* trigonal Li2TaO2 [P-3m1, no. 164]: DFT (PBE) theoretical band gap 0.00 eV
* hexagonal BN (boron nitride) [P-6m2, no. 187], neutral N monovacancy (site 2 of 2), under -3% of biaxial strain in the (0001) plane, 36-atom cell: rev-vdW-DF2 mean outward shift of the defect site's first shell of neighbours -0.151 Å, largest shift of a host atom 0.151 Å
* InGa2Al2As5 [Cm], (010) surface, 6.2 Å film: PBE+D3(BJ) electron affinity 4.72 eV
* TiW [Cmmm], (100) surface, 9.4 Å film: r2SCAN meta-GGA density of states within about 0.2 eV of the Fermi level 1.345 states/eV per atom
* In2Ga2SeSTe2, sheet: DFT (PBE) (remark: doubtful) electron affinity 3.87 eV
* Al2CO [P-6m2], (11-20) surface, 5.1 Å film: DFT (PBE) theoretical smallest direct gap 2.537 eV
* tetragonal CaPd2Ge2 [I4/mmm, no. 139]: r2SCAN meta-GGA density of states within about 0.2 eV of the Fermi level 0.506 states/eV per atom
* tetragonal K2MgZnF6 [I4/mmm, no. 139], Na dopant on a K site, 1 in 6: MACE-MPA-0 (machine-learned potential) substitution energy 0.57 eV
* beta-beryllium monoxide, neutral O monovacancy, 32-atom cell: PBEsol+D3(BJ) theoretical widest gap near the Fermi level 4.578 eV, theoretical gap between filled and empty levels 4.578 eV [observed: undoped BeO (P63mc): band gap = 10.6 eV]
* cubic ordered CdSe0.25S0.75 [P-43m, no. 215]: DFT (PBEsol) shear modulus (Hill average) 17.11 GPa, Young's modulus (Hill average) 46.82 GPa, energy of mixing from CdSe and CdS in the F-43m structure 4.517 meV/atom, Poisson's ratio (Hill average) 0.368, longitudinal speed of sound in a polycrystal 4.028 km/s, transverse speed of sound in a polycrystal 1.839 km/s
* orthorhombic KAuS [Cmcm, no. 63], (100) face, 9.4 Å film: r2SCAN+D4 surface energy 0.30 J/m²
* orthorhombic stannous selenide [Pnma, no. 62], two-dimensional structure, 3 layers: rev-vdW-DF2 electron affinity 3.80 eV [observed: SnSe (orthorhombic (GeS-type, Pnma)): electron affinity = 4.03 eV ((100) face, photoemission plus optical absorption)]
* monoclinic PbCdBr4 [P2/m, no. 10], neutral Cd monovacancy, 24-atom cell, from the pure elements: MACE-MPA-0 (machine-learned potential) (remark: doubtful: it includes the strain energy of another functional's geometry) defect formation energy 2.94 eV
* monoclinic SnPt2S3Se3 [Cm, no. 8], two-dimensional structure, 1 layer: DFT-LDA (remark: doubtful) electron affinity 4.70 eV
* trigonal Si2CGe [P3m1, no. 156], (11-20) face, 5.2 Å film: DFT-LDA density of states within about 0.2 eV of the Fermi level 0.252 states/eV per atom
* monoclinic CdMnCl4 [P2/m, no. 10], two-dimensional structure, 2 layers: r2SCAN+rVV10 ionization potential 6.98 eV